DFT results

compound  space group  case  observed  method  computed Eg [eV]
Ta6PtAl  Pm-3  on the lattice of Mo6PtAl  -  PBEsol  0.00
PbGeCSi  P3m1, No. 156  -  -  SCAN  0.00
Zr2P2ClBr  -  nanosheet, biaxially strained in plane by +1%  -  optB88-vdW  0.30
GeZr2O6  C2  +1.5% uniaxial strain along [001]  -  HSE06@PBE  6.17
cubic perovskite lead metastannate  Pm-3m, No. 221  at 4 GPa  PbSnO3 (Fd-3m) at ambient pressure: band gap = 2.8 eV (powder, UV-vis diffuse reflectance)  HSE06@PBE  3.40
InGaSe2  R3m, No. 160  -  -  GW (G0W0@PBE)  1.11
wurtzite gallium(III) arsenide  P6_3mc, No. 186  -  GaAs (zincblende, F-43m): band gap = 1.4 eV  HSE06  0.94
MgCdZn2O4  Pm, No. 6  uniaxial strain ∥ [001]: +1%  -  LDA  0.70
CdZnSeTe  P3m1  -4.5% uniaxial strain along [1-100]  -  GW (G0W0@PBEsol)  1.08
Sn3N4  P63/m  at 20 GPa, started as P63/m  Sn3N4 (Fd-3m) at ambient pressure: band gap = 1.6 eV (powder, soft X-ray absorption and emission spectroscopy)  r²SCANh  1.96
YScGa4N6  Cm, No. 8  biaxial ε∥ = -2.4%, (001) plane  -  PBE+SOC  2.79
Al5PAs4  I-4  -4.5% biaxial strain in the (001) plane, other dimensions held  -  r²SCAN+D4  1.48